First-principles data

[r2SCAN+rVV10] monoclinic KCrSnS4 [Pm]: largest atomic moment = 2.76 μB, magnetisation = 0.00 T, lead of parallel spins over the best other order = -21 meV per magnetic atom
[r²SCAN] TaVH4 [P4/mmm]: largest atomic moment = 0.96 μB, magnetisation = 0.31 T, size of the spin polarisation at Fermi level = 21 %, lead of parallel spins over the best other order = 6 meV per magnetic atom
[HSE06+D3] cubic ScCr2Ga [Fm-3m]: largest atomic moment = 3.74 μB, magnetisation = 0.00 T
[r2SCAN+rVV10] tetragonal LiMnAs [P4/nmm]: largest atomic moment = 3.76 μB, magnetisation = 0.00 T, lead of parallel spins over the best other order = -494 meV per magnetic atom; vs experiment: ordered moment = 3.72 μB (tetragonal, antiferromagnetic, for Mn, 1.6 K, neutron powder diffraction)
[r²SCAN] hexagonal Mn2BiSb [P-6m2]: largest atomic moment = 4.01 μB, magnetisation = 0.98 T, size of the spin polarisation at Fermi level = 5 %, lead of parallel spins over the best other order = 136 meV per magnetic atom
[r²SCAN] orthorhombic Co3B (tricobalt boride) [Pnma]: largest atomic moment = 1.52 μB, magnetisation = 1.34 T, size of the spin polarisation at Fermi level = 62 %; vs experiment: ordered moment = 1.116 μB (for Co, saturation magnetization), saturation moment per atom = 0.833 μB (Fe3C type)
[r²SCAN] tetragonal Ni2PtCuN [P4/mmm] (remark: the magnetic order is undecided): largest atomic moment = 0.43 μB, magnetisation = 0.23 T, size of the spin polarisation at Fermi level = 41 %, lead of parallel spins over the best other order = 4 meV per magnetic atom
[r²SCAN] ScVNi2P2 [P21/m] (remark: the magnetic order is undecided): largest atomic moment = 1.64 μB, magnetisation = 0.30 T, size of the spin polarisation at Fermi level = 85 %, lead of parallel spins over the best other order = 3.1 meV per magnetic atom